- CsLaZnTe3 (Cmcm): r2SCAN+rVV10 atomic volume 38.2 Å^3/atom; vs experiment: volume = 37.97 Å³/atom (153 K, diffraction)
- CuSr (P63/mmc, #194): DFT-PBEsol atomic volume 29.9 Å^3/atom
- Cu3MgScSe4 (P-43m, #215): DFT-r2SCAN atomic volume 21.9 Å^3/atom
- Na2ZnS2 (Ibam): DFT-r2SCAN atomic volume 20.9 Å^3/atom
- beta-tungsten carbide: DFT-r2SCAN atomic volume 10.4 Å^3/atom; vs experiment: WC (P-6m2): volume = 10.38 Å³/atom (diffraction)
- RhPdAs (Pnma): r2SCAN+rVV10 atomic volume 14.9 Å^3/atom
- BaIn2O4 (P2/c): DFT-r2SCAN atomic volume 16.6 Å^3/atom; vs experiment: BaIn2O4 (P21/c): volume = 14.68 Å³/atom (diffraction)
- ReSi3W (P4/nmm, #129): DFT-r2SCAN atomic volume 13.4 Å^3/atom